Computed values

Crystal; Symmetry; System; Theory; Remark; Volume [Å³/atom]; observed
TaSi3C4; Amm2; at 3 GPa; DFT (r2SCAN); -; 11.2; -
GaNCl; C2/m; -; rVV10; -; 26.3; -
anti-CdCl2-type Cs2O; R-3m; +3% biaxial strain in the (0001) plane; DFT-LDA; -; 31.6; unstrained Cs2O (R-3m): volume = 33.10 Å³/atom (diffraction)
cubic AgBC4N4; P-43m; (001) in-plane biaxial strain of +0.8%; hybrid DFT (HSE06); -; 19.4; -
Y2S3; Fddd; +1% biaxial strain in the (001) plane; DFT (PBEsol); -; 25.4; unstrained Y2S3 (P21/m): volume = 23.57 Å³/atom (293 K, diffraction)
GdSc2ZnN; P4/mmm; at 5 GPa; DFT (PBEsol); -; 17.4; -
orthorhombic Co2Rh2NiAg; Amm2; -; DFT (PBEsol); -; 12.6; -
triclinic GaSeO; P1; -; rev-vdW-DF2; -; 17.0; -
orthorhombic Ag4InGa; Cmcm; (100) in-plane biaxial strain of -1%; DFT (r2SCAN); -; 17.9; -
hexagonal Sn2S; P6_3/mmc; -; r²SCAN+SOC; -; 24.4; -
orthorhombic Y8AsPS4; Amm2; -; DFT (PBEsol); -; 22.4; -
rhombohedral Sc2GeI2; R-3m; -; rev-vdW-DF2; -; 27.9; -
tetragonal Fe7Pb; I4/mmm; -; PET-OMat-S (machine-learned potential); -; 13.1; -
orthorhombic CSe2; Cmce; at 4 gigapascals; r²SCAN+rVV10; -; 22.3; -
triclinic C20H8Br2Mn2O8S2; P-1; -; r²SCAN+rVV10; -; 13.0; -
CoNi3Si4; Pmc21; -; GFN1-xTB (tight binding); doubtful: it relaxed to a cell whose proportions differ from the given one's by over 8%; 13.3; -
Ag2PbSSe2; Cmc21; -; DFT (r2SCAN); -; 27.7; -
monoclinic SnSb2O6; C2/c; -; PET-OMat-S (machine-learned potential); -; 13.4; -
orthorhombic Sr4Pd8Bi3Sb; Fmm2; (010) in-plane biaxial strain of -3%; hybrid DFT (HSE06); -; 23.8; -
orthorhombic BiNbO4; Cmc2_1; (001) in-plane biaxial strain of +0.75%; hybrid DFT (HSE06); -; 14.0; unstrained BiNbO4 (P-1): volume = 13.55 Å³/atom (diffraction)
tetragonal W5Si3; I4/mcm; -; hybrid DFT (HSE06); -; 14.2; -
rhombohedral TiV2NiSi2; R-3m; (0001) in-plane biaxial strain of -1.5%; DFT (r2SCAN); -; 15.3; -
Cd3Be3Se2Te4; Cm; -; DFT (r2SCAN); -; 26.5; -
C2Br3N; P21/c; at 1.5 GPa; rVV10; -; 22.5; -
monoclinic Na2NiSnO4; P2/m; parallel spins; DFT (r2SCAN); -; 11.2; -
hexagonal W2MoSe6; P-6m2; (0001) in-plane biaxial strain of -0.75%; GFN1-xTB (tight binding); doubtful: it relaxed to a cell whose proportions differ from the given one's by over 8%; 19.4; -
cubic Ta15Ru; Pm-3m; -; SG4; -; 17.4; -
triclinic C12H12Br4CuN2; P-1; (100) in-plane biaxial strain of +0.8%; r²SCAN+D3(BJ); -; 12.1; unstrained C12H12Br4CuN2 (P-1): volume = 12.62 Å³/atom (120 K, diffraction)
cubic Y2Zr2S7; Fd-3m; -; SevenNet-0 (machine-learned potential); -; 23.5; -
tetragonal Ta2WGe2; P4/mbm; -; hybrid DFT (HSE06); -; 16.0; -
tetragonal Pt5GaAs; P4/mmm; -; PET-OMat-S (machine-learned potential); -; 16.1; -
orthorhombic ZrGe; Pnma; (001) in-plane biaxial strain of -1.5%; DFT (r2SCAN); -; 18.4; -